Benchmark for Pt5InP (P4/mmm)

### Lattice constant a
| source | value | notes |
|---|---|---|
| DFT (PBE) | 3.995 Å | calculated |
| DFT (PBEsol) | 3.947 Å | calculated |
| DFT (r2SCAN) | 3.963 Å | calculated |
| expt. | 3.947 Å | tetragonal 1-5-1 layered structure, 300 K, synchrotron powder XRD |

### Lattice constant c
| source | value | notes |
|---|---|---|
| DFT (PBEsol) | 6.978 Å | calculated |
| DFT (PBE) | 7.076 Å | calculated |
| DFT (r2SCAN) | 7.022 Å | calculated |
| expt. | 6.981 Å | powder, Rietveld refinement |